First-principles data

LAK gives tetragonal Pb4SnSe5 [No. 139] (+2% biaxial (001) strain at constant perpendicular cell length) an energy relative to the unstrained structure of 8.770 meV per atom and an average in-plane stress (tensile positive) of 2.150 GPa.
WC gives rutile GeO2 a calculated Eg^dir of 1.456 eV. Experiment gives it a band gap of 4.6 eV (rutile, single crystal, spectroscopic ellipsometry).
SevenNet-l3i5 (machine-learned potential) gives B20 NiSi (remark: without LO-TO splitting) a highest optical phonon frequency at Γ of 329 cm⁻¹. Experiment gives NiSi (Pnma) a highest zone-centre phonon of 398 cm⁻¹ (film, Raman scattering at room temperature).
PBE predicts that tetragonal SrLa3Co4P4 [No. 99] has a formation energy from the elements of -0.93 eV per atom.
PBEsol predicts that orthorhombic ordered CdS0.25Se0.5Te0.25 [No. 25] has an a of 4.342 Å, a cell length b of 4.344 Å, a c of 12.18 Å, a ρ of 5.544 g/cc, an average nearest-neighbor distance ⟨dNN⟩ of 2.627 Å and a minimum distance from Se to its nearest neighbors of 2.638 Å.
PBE+D3(BJ) gives orthorhombic ordered Mo0.75W0.25S2 [No. 44] an average volume per atom of 17.3 Å^3/atom.
GFN1-xTB (tight binding) gives α-Ti [No. 194] (+1.5% [1-100] uniaxial strain) (remark: without LO-TO splitting) a highest optical phonon frequency at Γ of 306 cm⁻¹.
PET-OMAD-S (machine-learned potential) gives In4Al2P5Sb [Pm] a formation energy from the elements of -0.26 eV per atom.
r2SCAN gives PtRu2GaAl2 [Cmmm] a density of states at the Fermi energy of 0.201 states/eV per atom.
SevenNet-l3i5 (machine-learned potential) gives orthorhombic ordered Zr0.25Ti0.75Si [No. 26] (Pmc21 configuration, 40% heteroatomic pairs) a B0 of 148 GPa.
PET-OMAD-S (machine-learned potential) predicts that tetragonal MoZrCN [No. 123] has a Voigt–Reuss–Hill shear modulus of 137.6 GPa, a Hill-averaged Young's modulus of 349.6 GPa, a C11 of 504.6 GPa, a C12 of 234.4 GPa, a C13 of 95.55 GPa and a C33 of 454.3 GPa.
r2SCAN predicts that smithsonite (ZnCO3) [R-3c] (on the lattice of NiCO3) has a conduction-band effective mass of 0.73 m_e.
PBE predicts that hcp K [P63/mmc] has a DOS within ~0.2 eV of EF of 0.655 states/eV per atom, an average vF of 8.394 10⁵ m/s and an energy relative to bcc of 23.08 meV per atom.
MACE-MPA-0 (machine-learned potential) gives wurtzite-derived Zn3WN4 an average volume per atom of 12.5 Å^3/atom.
r2SCAN gives orthorhombic CsMnO2 [No. 64] a max. atomic spin moment ms of 3.730 μ_B.
PBEsol predicts that rock-salt SrTe (remark: without LO-TO splitting) has a highest optical phonon frequency at Γ of 119 cm⁻¹.
HSE06@PBE gives hexagonal BaAlAsO3F2 [No. 190] a calculated Eg^dir of 3.725 eV.
LDA gives monoclinic ordered NiGe0.125Si0.875 [No. 6] (-1.5% (100) biaxial strain) a DOS within ~0.4 eV of EF of 0.270 states/eV per atom.
PBEsol gives monoclinic MnZnS2 [No. 8] an a of 6.488 Å, a cell length b of 3.812 Å, a c of 6.670 Å, a ρ of 3.922 g/cc, an average nearest-neighbor distance ⟨dNN⟩ of 2.306 Å and a lattice parameter β (conventional cell) of 108.8 degrees.
PBE predicts that monoclinic ordered ZnS0.25Se0.25Te0.5 [No. 10] has a formation energy from the elements of -0.27 eV per atom.
MACE-MPA-0 (machine-learned potential) gives tetragonal Sr2ZrSnO6 [No. 83] (remark: without LO-TO splitting) a highest optical phonon frequency at Γ of 702 cm⁻¹.
PBE gives monoclinic In3Ga3As5Sb [No. 8] (+0.75% [010] uniaxial strain) an a of 14.12 Å, a cell length b of 4.299 Å, a c of 12.08 Å, a ρ of 5.245 g/cc, an average nearest-neighbor distance ⟨dNN⟩ of 2.576 Å and a minimum distance from Sb to its nearest neighbors of 2.670 Å.
PBE predicts that trigonal Ru2CoNi [No. 156] has a formation energy from the elements of 0.11 eV per atom.
r2SCAN predicts that a two-dimensional structure of ZrSnS4 has an ionization energy of 6.86 eV.